DFT results

At the a hybrid's calculation of manganese's light (HSE06 ΔSCF on r²SCAN+U's structure, scaled to measurement) level, Mg2ZnO3 [Immm] (ion: Mn2+, site: Mg) shows a photon energy of Mn(II) emission of 1.71 eV. According to HSE06, AcNbO4 [P2/c] has a theoretical smallest valence-to-conduction band separation at the same k-point of 5.23 eV. At the r²SCAN, against HSE06's band edges level, the point defect H_i in Rb2MgCl4 [I4/mmm] shows a donor level below the CBM of 2.37 eV, a defect acceptor level above the valence band edge of 3.87 eV and an ionisation energy of the defect's deepest level with respect to the closer band edge of 2.37 eV. At the the study of a defect (r²SCAN, along one configuration coordinate) level, P on S's site in AgCd2GaS4 [Pmn21] shows a Huang-Rhys factor of the defect of 9.6 and a RT width of the acceptor PL band of 0.29 eV. In the lab, Cu3Sn (Cmcm) shows a shear modulus of 46.7 GPa (by the pulse-echo method) and a Young's modulus of 123.2 GPa (by the pulse-echo method). At the r2SCAN level, Cu3Sn [Cmcm] shows an elastic shear modulus of 48 GPa and a Young's modulus of elasticity of 127 GPa. According to r²SCAN+rVV10, MgB2S4 [P4_2/m] has a heat of formation of -0.69 eV per atom. At the r2SCAN level, NaBa6GdZr2Ti6O24 [Cm] shows a compression modulus of 128 GPa. In the lab, La2Se3 (cubic, I-43d) shows a formation enthalpy of -933 kJ/mol, or -1.934 eV/atom (298 K). According to HSE06+D3, La2Se3 [Pnma] has a heat of formation of -2.37 eV per atom. At the a learned potential, on a structure that the potential relaxed and DFT didn't level, LiZr3Pd2 [Fd-3m] shows a mean atomic volume of the structure optimised with a machine-learned potential and not with DFT of 18.01 A^3/atom, a formation energy from a machine-learning potential on its own relaxed structure without DFT relaxation of -0.376 eV per atom and a ΔE_MLIP vs. competing phases (MLIP-relaxed, not DFT-relaxed) of 110 meV/atom. According to r2SCAN, the (10-1) surface of Ti6BN3 [P2_1/m] has an E_surf of 2.30 J m⁻². According to r2SCAN, the (10-1) surface of CsPd2Rh2O8 [C2/m] has a vacuum work function of 4.04 eV. At the r²SCANh level, Ca16AuTi15O46(O2) [P1] shows a volume of 11.3 A^3/atom. At the r²SCAN+rVV10 level, K6PdI4 [R-3c] shows an elastic shear modulus of 6 GPa and a Young's modulus of elasticity of 14 GPa. According to an optimally tuned hybrid (PBE-based), BaPb3S4 [Pm-3m] has a SR exact-exchange weight from optimal tuning of 25.2 % and a spread of the WF selected for tuning of 2.62 Å². At the the study of a defect in HSE06 (with r²SCAN+rVV10's lattice and size correction) level, the point defect H_i in Cd2Sn2TeI6 [P-3m1] shows an E_C − E_D (HSE06) of 1.17 eV, a HSE06 defect acceptor level above the VBM of 0.28 eV, a HSE06 energy separation between the deepest defect level and the nearest band edge of 0.28 eV and a HSE06 defect formation energy of interstitial hydrogen in the +1 charge state (Fermi level at the VBM, H2 gas reservoir) of 1.70 eV. At the r2SCAN level, Ir8O [R-3m] shows a net magnetization of 0.00 μ_B/atom. According to r²SCAN+rVV10, the (0001) surface of Au2InBi2 [P6_3/mmc] has an E_surf of 0.59 J m⁻². According to r2SCAN, the (110) surface of Ti3Pt2CuInSn2 [Imm2] (remark: may be polar) has an E_surf of 1.87 J m⁻². According to r2SCAN, Y3Hf4N8 [R-3m] has a mass per unit volume of 9.32 g/cm^3, a formation energy with respect to competing phases of 100 meV/atom, an atomization energy per atom of 6.94 eV per atom and a N(E_F) of 0.07 per eV per atom. At the GW (G₀W₀@r²SCAN) level, ZnGe2I6 [P-3m1] (start: r²SCAN) shows a theoretical energy gap of 2.67 eV. At the r²SCAN+rVV10 level, In9Se8 [P-6m2] shows a volume of 32.9 A^3/atom. According to r²SCAN+rVV10, the (112) surface of Zr2Si [I4/mcm] has a vacuum work function of 3.37 eV. According to r²SCAN+rVV10, Na6Ca(SO4)4 [P-1] has a net magnetization of 0.00 μ_B/atom. According to r2SCAN, YOI [P4/nmm] has a heat of formation of -3.01 eV per atom. According to r²SCAN+rVV10, the (120) surface of HfTi3O8 [P-1] has an E_surf of 1.00 J m⁻². According to r2SCAN, ErHfN2 [R-3m] has an elastic shear modulus of 173 GPa and a Young's modulus of elasticity of 417 GPa. According to r²SCAN+U, CuMg12Ni4ScO18 [P4/nmm] has a mass per unit volume of 4.50 g/cm^3 and a formation energy with respect to competing phases of 60 meV/atom. According to r2SCAN, the (100) surface of KAlP2 [C2221] has an ionization energy of 2.00 eV. At the r2SCAN level, KGaO2 [Pbca] shows a STH binding energy of 0.79 eV, a self-trapped hole level depth of 1.97 eV and a STH level depth on oxygen of 1.97 eV. According to r2SCAN, HP-(VO)2P2O7 has an elastic shear modulus of 65 GPa and a Young's modulus of elasticity of 150 GPa. At the r²SCAN+U level, Rb5AuPu6Cl36 [R3] (remark: the magnetic order is undecided) shows a largest atomic magnetic moment of 3.36 μ_B, a μ_0M_s of 0.00 T and an energy advantage of parallel spin alignment over the best alternative arrangement of -2 meV per magnetic atom. According to an estimate of Ce³⁺'s light (r²SCAN+U ΔSCF and a learned potential's force constants), LaLu(BO3)2 [R-3] has a predicted Stokes shift ΔS of the Ce³⁺ activator of 0.19 eV and a predicted full width at half maximum of each of the two Ce³⁺ emission sub-bands at 300 K of 180 meV.